Measurements on AgGaO2 (R-3m) find a band gap of 2.38 eV (α, delafossite).
Task: estimate the HLE16 result for alpha-silver gallium oxide.
Answer: calculated Eg 1.74 eV

Task: estimate the BEEF-vdW result for FeGaSi in C2/m.
Answer: magnetic moment 0.12 μ_B/atom

Task: estimate the PBEsol result for KNiO6I in P312 (-1.2% uniaxial strain along [0001]) (remark: doubtful).
Answer: electron effective mass m* 3.31 m_e

Q: What does PET-MAD-S 1.6 (machine-learned potential) give for Ta5CoRu5Pt in Imm2?
A: The volume per atom is 15.3 Å3/atom.

In experiments on ZnTe (F-43m), the volume is 28.08 Å³/atom (diffraction).
Q: What does PBEsol give for B1 zinc telluride?
A: The volume per atom is 22.5 Å3/atom.

Q: What does PBEsol give for Sr2MnO3 in C2/c (+2% biaxial strain in the (001) plane) (remark: not the ground state)?
A: The electron effective mass m* is 0.76 m_e.

In the lab, AgAlSe2 (I-42d) shows a band gap of 2.55 eV.
Task: estimate the LDA result for chalcopyrite silver aluminum selenide.
Answer: calculated minimum direct energy gap 1.038 eV

Task: estimate the HSE06 result for Nb6ON5 in I4/mmm.
Answer: mean density of states in a window of roughly ±0.4 eV centred on EF 0.441 states/eV per atom

Q: What does SOGGA give for Rb2KAg3Bi2 in R-3m?
A: The volume per atom is 32.4 Å3/atom.

Task: estimate the HSE06 result for Ba2Sr2Se3Te in I4/mmm (at 6 GPa).
Answer: calculated Eg 2.30 eV

Task: estimate the HSE06 result for MgCdBeZnS4 in I-4.
Answer: calculated minimum direct energy gap 3.643 eV

Q: What does PBE+U give for GdPd2Sn3 in Pbcm?
A: The heat of formation is -0.64 eV atom⁻¹.

Q: What does r²SCAN give for Ga5AlP2Sb4 in C2?
A: The hole eff. mass (directional harmonic avg.) is 0.152 m_e.

Task: estimate the LDA+U result for MnV2O2F8 in C2/m (at 1 GPa).
Answer: maximum atom-resolved spin moment 4.574 μ_B

Task: estimate the r²SCAN result for Ti2MnIn in P4/mmm (at 8 GPa).
Answer: volumetric strain -5.045 %

In experiments on Fe0.6Ni0.4 (alloy, Fm-3m), the ordered moment is 2.44 μB (polycrystal, for Fe, 298 K, disordered, neutron scattering).
Task: estimate the HSE06 result for Fe3Ni2 in P4/mmm.
Answer: mean density of states in a window of roughly ±0.2 eV centred on EF 0.441 states/eV per atom, spin polarization near the Fermi level -55.30 % and maximum atom-resolved spin moment 3.120 μ_B